Bi2RuCa6 [P2_1/c, #14] | DFT (r2SCAN) | modulus of rigidity 12 GPa | Young modulus 31 GPa
Zn2LiKAs2 [P-3m1, #164], wavelength: 630, thickness: 600, diameter: 10, bias: 0.5, gap: HSE06, bands: semilocal | a photodiode's simulation (drift-diffusion, with HSE06's gap and AMSET on r2SCAN's bands) | photodiode 3 dB bandwidth 38.20 GHz | quantum efficiency at a wavelength of 630 nm 100 % | bandwidth-efficiency product 38.09 GHz | saturation current density J_sat 4236.6 A/cm²
RuGa2 [Fddd], temperature: 300, grain: 50 | Boltzmann equation in PET-MAD, on a structure that the potential relaxed and DFT didn't | MLIP-BTE ⟨κ_lat⟩ at 300 K 6.25 W m⁻¹ K⁻¹ | κph at 300 K along the most thermally conductive direction, from the BTE using a machine learning potential (MLP) 7.89 W m⁻¹ K⁻¹ | smallest principal value of the MLIP-based BTE lattice thermal conductivity tensor at 300 K 5.05 W m⁻¹ K⁻¹ | highest-to-lowest directional ratio of lattice thermal conductivity κl at 300 K obtained by solving the BTE with a machine learning potential (MLP) 1.56 | MLIP-BTE average κ_lat at 300 K with no isotope scattering 6.40 W m⁻¹ K⁻¹ | phonon ⟨Γ/ω⟩ at 300 K (MLIP, BTE) 1.29 %; vs experimental value: thermal conductivity 7 W/(m K) (polycrystal, 95% dense, 295 K, laser flash)
Ni2Be6Si [I41/amd] | DFT (r2SCAN) | volume per atom 8.5 A^3/atom
MgMnF4 [Cmmm] | r2SCAN+U | r2SCAN+U full-QHA orientation-averaged linear expansion coefficient αL(300 K) 7.8 ppm/K | r²SCAN+U fraction of the positive part of CTE(300 K) compensated by modes with γi < 0 28 % | lowest linear thermal expansivity αL in any direction at 300 K computed with r2SCAN+U 0.7 ppm/K | maximum directional thermal expansion coefficient at 300 K (r2SCAN+U) 14.2 ppm/K
SbTe5 [R-3m, #166] | rev-vdW-DF2 | net magnetic moment μ 0.00 μ_B/atom
α-gadolinium metaborate | DFT (r2SCAN) | bulk modulus K 133 GPa
SrLa2B15H2 [I4/mmm] | DFT (r2SCAN) | net magnetic moment μ 0.00 μ_B/atom
TiRhSbO6 [P4_2nm, #102], temperature: 300 | r2SCAN+U | largest eigenvalue of κ_lat (r2SCAN+U, phonon BTE, T = 300 K) 24.26 W m⁻¹ K⁻¹ | κl,avg (300 K, isotopically pure, BTE, r²SCAN+U) 22.65 W m⁻¹ K⁻¹ | r2SCAN+U BTE 4ph share of heat-carrying phonon scattering at T = 300 K 3.0 % | mean free path at which the normalized cumulative κph reaches 0.5 at 300 K in r²SCAN+U BTE calculations 95.5 nm | BTE-calculated LTC along the a axis at 300 K using r2SCAN+U 21.52 W m⁻¹ K⁻¹ | lattice contribution to the thermal conductivity along b at 300 K (Peierls–Boltzmann equation, r2SCAN with a Hubbard U correction) 21.52 W m⁻¹ K⁻¹
BaB2C8 [Cm, #8] | hybrid DFT (HSE06) | theoretical energy gap 0.64 eV
Hf7Te2S [R-3m, #166] | DFT (r2SCAN) | heat of formation -0.58 eV atom⁻¹
CaO2 (calcium peroxide) [Cmce, #64], temperature: 600, bands: hse06, doping: 21 | Boltzmann transport with scattering in proportion to the density of states (r2SCAN's bands fitted to HSE06's, with spin-orbit coupling) | Seebeck coefficient at 600 K and an electron concentration of 10²¹ cm⁻³ with a scattering rate proportional to the density of states -104 μV/K | p-type Seebeck coefficient S (p = 10²¹ cm⁻³, T = 600 K, τ⁻¹ ∝ DOS) 97 μV/K